Simulation summary

| crystal | space group | system | method | remark | result | expt. |
|---|---|---|---|---|---|---|
| monoclinic CuTe2I | P2_1/c, monoclinic | [001], [010] shear strain component = +6.75% | r2SCAN meta-GGA | - | hole eff. mass (directional harmonic avg.) 0.679 m_e | - |
| hexagonal Ni2Ge | P6_3/mmc, hexagonal | under 3 GPa pressure | DFT (PBEsol) | - | V/N 11.3 Å³/atom | - |
| hexagonal Co5Cu | P-6m2, hexagonal | +3% biaxial (0001) strain at constant perpendicular cell length | DFT (PBE) | - | N(E) within ~0.2 eV of EF 0.925 states/eV per atom; spin polarisation of the electronic states near the Fermi level -64.93 %; highest spin moment of any atom 1.664 Bohr magnetons; average in-plane stress (tensile positive) 12.01 GPa | - |
| orthorhombic HfZrNb2Si4 | Pmmm, orthorhombic | - | DFT (PBEsol) | - | V/N 16.3 Å³/atom | - |
| Se | P3121 | - | DFT (PBE) | - | me* 0.10 m_e | - |
| In2Ga3N5 | R3m | - | DFT (PBEsol) | - | V/N 13.0 Å³/atom | - |
| olivine MgMnGeO4 | - | - | r2SCAN meta-GGA | - | total magnetic moment per atom 0.00 Bohr magnetons per atom | - |
| tetragonal Ca2ScTaO6 | P4/mmm, tetragonal | - | DFT (PBE) | - | V/N 13.1 Å³/atom | - |
| hexagonal Hf2NbMoN4 | P-6m2, hexagonal | (0001) in-plane biaxial strain of +1% | DFT (PBEsol) | - | calculated band gap Eg 0.00 eV | - |
| tetragonal PbTiO3 | P4mm | - | GW (G₀W₀@PBE) | - | calculated band gap Eg 3.80 eV | - |
| rhombohedral LaSbFe2O6 | R3, rhombohedral | - | DFT (PBEsol) | - | N(E) within ~0.2 eV of EF 0.409 states/eV per atom; spin polarisation of the electronic states near the Fermi level -99.46 %; highest spin moment of any atom 3.256 Bohr magnetons | - |
| rhombohedral Sc2In3Ga3O12 | R3, rhombohedral | constrained to the Sc2Al3In3O12 lattice | DFT (PBEsol) | - | me* 0.30 m_e | - |
| orthorhombic RuCuAl4 | Cmmm, orthorhombic | (100) in-plane biaxial strain of -1% | r2SCAN meta-GGA | - | N(E) within ~0.2 eV of EF 0.292 states/eV per atom; E(ε) − E(0) 2.269 meV per atom; average in-plane stress (tensile positive) -2.714 GPa | - |
| orthorhombic RuAsSb | Pmn2_1, orthorhombic | - | PET-OMat-S (machine-learned potential) | - | softest optical mode frequency at q = 0 (negative if unstable) 95.10 cm-1 | - |
| orthorhombic GaAlNP | Pmm2, orthorhombic | - | DFT (PBE) | - | V/N 15.5 Å³/atom | - |
| tetragonal LaBiAl2O6 | P4/mmm, tetragonal | constrained to the LaYAl2O6 lattice | LAK | doubtful | hole eff. mass (directional harmonic avg.) 1.230 m_e | - |
| monoclinic Si2GeSn | Cm, monoclinic | +1% uniaxial deformation along [100], cell otherwise fixed | DFT (PBEsol) | - | average nearest-neighbour interatomic distance 2.440 angstrom; minimum first-shell coordination distance d_min of Si 2.339 angstrom; maximum first-shell bond length around silicon 2.606 angstrom | - |
| rhombohedral LiInCl4 | R-3m, rhombohedral | under 6 GPa pressure | GLLB-SC | - | calculated minimum vertical band gap 4.584 eV | - |
| trigonal GaAl2As3 | P3m1, trigonal | (11-20) in-plane biaxial strain of +2% | GFN1-xTB (tight binding) | - | V/N 23.0 Å³/atom | - |
| Co4Pt2TiNiAl8 | Imm2 | +3% biaxial strain in the (001) plane | DFT (PBE) | - | V/N 13.5 Å³/atom | - |
| cubic MnLi2Sn | Fm-3m, cubic | - | PET-OMat-S (machine-learned potential) | - | bulk modulus 40 GPa | - |
| trigonal ScLuO3 | P3m1, trigonal | (0001) in-plane biaxial strain of +2.4% | DFT (PBE) | doubtful | E(ε) − E(0) 11.77 meV per atom | - |
| rhombohedral Bi2Sb2SeTe5 | R3m, rhombohedral | - | DFT-LDA | doubtful: it includes the strain energy of another functional's geometry | formation enthalpy -0.21 eV atom⁻¹ | - |
| rhombohedral Sr2NCl | R-3m, rhombohedral | (0001) in-plane biaxial strain of -2% | DFT (PBEsol) | - | (0001) out-of-plane strain 1.287 % | - |
| orthorhombic TaNb5As2P4 | Imm2, orthorhombic | - | DFT (PBE) | - | calculated band gap Eg 0.00 eV | - |
| MnRhCuSn | F-43m | at 15 GPa | DFT (PBEsol) | - | total magnetic moment per atom 0.89 Bohr magnetons per atom | - |
| trigonal W2MoReS8 | P3m1, trigonal | (0001) in-plane biaxial strain of -0.8% | PBE+D3(BJ) | - | (0001) out-of-plane strain 0.449 % | - |
| monoclinic NiAl2In | P2/m, monoclinic | +2.4% biaxial (001) strain at constant perpendicular cell length | DFT (PBE) | - | average nearest-neighbour interatomic distance 2.655 angstrom; minimum first-shell coordination distance d_min of In 2.623 angstrom; maximum first-shell bond length around indium 3.127 angstrom | - |
| rhombohedral Bi2Te2Se | R-3m, rhombohedral | (0001) in-plane biaxial strain of -2% | PET-OMat-S+D3(BJ) (machine-learned potential) | - | V/N 31.3 Å³/atom | - |
| rhombohedral BiSbTe3 | R3m, rhombohedral | - | PBE+D3(BJ) | doubtful: the gap is so narrow that the bands may be crossed or inverted | calculated minimum vertical band gap 0.076 eV | - |
| tetragonal Pt3Ni3GeSi2 | I-4m2, tetragonal | - | PET-OMat-S (machine-learned potential) | - | shear modulus (VRH average) 48.97 GPa; VRH Young's modulus 134.3 GPa; c11 224.0 GPa; c12 159.3 GPa; c13 148.7 GPa; c33 203.5 GPa | - |
| eta-AuSn4 | Ccce | -2.25% biaxial strain in the (001) plane | DFT (PBE) | - | V/N 26.2 Å³/atom | unstrained AuSn4 (Aea2): volume 24.84 Å³/atom (diffraction) |